[SCAN+rVV10] magnesium mercury zinc sulfide (MgHgZn4S6) [#156], neutral Li interstitial defect, 36-site supercell, all Δμ = 0 relative to the elemental phases (remark: doubtful: it includes the strain energy of another functional's geometry): formation energy = 0.01 eV
[r2SCAN+SOC] intermetallic Sr3Mg2In9 [#12]: density of states within about 0.4 eV of the Fermi energy = 0.367 states/eV per atom
[r2SCAN meta-GGA] intermetallic MgZnIn [#187], (11-20)-oriented surface, 6.9 Å slab: workfunction = 4.11 eV
[PET-MAD-S 1.6+D3(BJ) (machine-learned potential)] HgZnSTe [#3]: G_VRH = 18.62 GPa, Hill-averaged Young's modulus = 48.92 GPa, polycrystalline Poisson's ratio ν (Hill average) = 0.313
[r2SCAN+rVV10] orthorhombic BiVO4, (010)-oriented surface, 11.9 Å slab: surface energy per unit area = 0.50 J/m2
[HSE06 hybrid DFT] indium cadmium titanium chloride (InCdTiCl6) [#149], (11-20)-oriented surface, 9.9 Å slab: calculated E_g = 2.75 eV
[BEEF-vdW] Ti2In [P63/mmc], neutral O interstitial, 36-atom cell: density of states within about 0.4 eV of the Fermi energy = 1.210 states/eV per atom
[HSE06 hybrid DFT] Ca3MgO8 [R-3]: volume = 12.2 Å3/atom
[r2SCAN+D3(BJ)] TaSn2SSe5 [P3m1], neutral Se vacancy (site 4 of 5), 36-atom cell: avg. 1NN radial relaxation around the defect (+ outward, − inward) = -0.010 Å, largest displacement magnitude among host-lattice atoms = 0.628 Å
[optB88-vdW] HfSnS3Se [#156], substitutional Sb impurity at the S site (site 4 of 6), on 1 of 18 sublattice sites (remark: doubtful: the moment doesn't fit the electron count, so bands are partly filled on this k-mesh): total spin magnetic moment of the cell = 0.750 μB, highest spin moment of any atom = 0.125 μB
[HSE06 hybrid DFT] rhombohedral Sb [R-3m], Y substituting for Sb, 6.25% Y: density of states within about 0.4 eV of the Fermi energy = 0.103 states/eV per atom
[DD-PBE0] actinium yttrium thallium selenide (AcYTl2Se4) [#10]: calculated maximum gap around the Fermi energy = 2.185 eV, calculated HOMO-LUMO energy gap ΔE_HL = 2.185 eV
[r2SCAN meta-GGA] gadolinium titanium oxide (GdTiO3) [#62], (100)-oriented surface, 5.6 Å slab (remark: doubtful: it includes the strain energy of another functional's geometry): surface energy per unit area = 1.26 J/m2
[r2SCAN+rVV10] MnFe3PdNi [Pm] (remark: doubtful: a reported test of magnetic order or of stability may not show what is said of it): highest spin moment of any atom = 3.654 μB
[BEEF-vdW] indium sulfide (In2S) [#157], (10-10)-oriented surface, 22.8 Å slab (remark: doubtful: it includes the strain energy of another functional's geometry): surface energy per unit area = 0.25 J/m2
[r2SCAN+D4] BiSbSe2Te [R3m]: calculated direct band gap = 0.789 eV [lab value: BiSbSe2Te (alloy, R-3m): band gap 0.26 eV (5 K, onset of infrared transmittance)]
[r2SCAN meta-GGA] intermetallic V3CrMoAl [#139]: density = 6.661 g cm⁻³, mean nearest-neighbour distance = 2.557 Å, a = 4.307 Å, c lattice constant = 17.62 Å, avg. distance from Cr to its 8 NNs = 2.577 Å, avg. distance from Mo to its 8 NNs = 2.576 Å
[vdW-DF3-opt2] yttrium scandium boride (YScB4) [#191], substitutional Ca impurity at the Y site, on 1 of 9 sublattice sites: density of states within about 0.4 eV of the Fermi energy = 0.312 states/eV per atom
[HSE06 hybrid DFT] MgSnGe2O6 [#15], (001)-oriented surface, 10.7 Å slab: calculated E_g = 3.87 eV
[DFT (PBEsol)] manganese rhodium phosphide (MnRhP) [#62]: ΔE_f = -0.65 eV/atom
[GAM] A15 Nb3Sn, substitutional Co impurity at the Nb site, on 1 of 24 sublattice sites (remark: doubtful: it includes the strain energy of another functional's geometry): ΔE_sub = 0.58 eV
[r2SCAN+SOC] intermetallic Pd4AuSn [#12], (100)-oriented surface, 16.7 Å slab (remark: doubtful: it includes the strain energy of another functional's geometry): surface energy per unit area = 1.49 J/m2
[PET-OMAD-S (machine-learned potential)] intermetallic Pd5AuIn2 [#139]: volume = 15.9 Å3/atom
[HSE06 hybrid DFT] orthorhombic AgAlO2, substitutional Na impurity at the Ag site, on 1 of 8 sublattice sites: a = 5.452 Å, b-axis length = 6.975 Å, c lattice constant = 5.381 Å, doped-site bond distance d_avg, averaged over the 4 nearest neighbours = 2.359 Å, volumetric strain based on volume per atom = -0.454 %
[HSE06 hybrid DFT] Sb4Te3 [#166], substitutional Ca impurity at the Sb site (6-fold site), on 1 of 16 sublattice sites: ΔE_sub = -3.19 eV
[PET-MAD-S 1.6 (machine-learned potential)] lithium copper gallium selenide (LiCuGa2Se4) [#121]: G_VRH = 24.40 GPa, Hill-averaged Young's modulus = 63.27 GPa, elastic stiffness c11 = 71.81 GPa, elastic stiffness c12 = 44.17 GPa, elastic stiffness c13 = 40.11 GPa, elastic stiffness c33 = 73.93 GPa
[vdW-DF3-opt2] Ru3Ir2Cu2Al3 [P-1], neutral Ru vacancy (8-fold site), 30-atom cell, from the pure elements (remark: doubtful: it includes the strain energy of another functional's geometry): formation energy = 0.75 eV
[SCAN+rVV10] TiMnIr2Co2Al2 [#115]: density of states within about 0.4 eV of the Fermi energy = 0.259 states/eV per atom, spin polarization near the Fermi level = 55.11 %, highest spin moment of any atom = 3.292 μB
[DFT (PBEsol)] C14 ZrV2, (10-10)-oriented surface, 4.5 Å slab: surface energy per unit area = 2.15 J/m2
[DFT (PBEsol)] Lu2Hf4C3N3 [P2/m]: density of states within about 0.4 eV of the Fermi energy = 0.161 states/eV per atom
[PBEsol+DMFT] zirconium iron antimonide (Zr10FeSb5) [#5]: maximum dynamically screened moment of a d shell in the paramagnetic state = 0.991 μB, largest instantaneous d-shell moment m_inst = 2.041 μB
[DFT (PBEsol)] intermetallic Ti2MoGa2 [#127], (100)-oriented surface, 13.5 Å slab: workfunction = 4.34 eV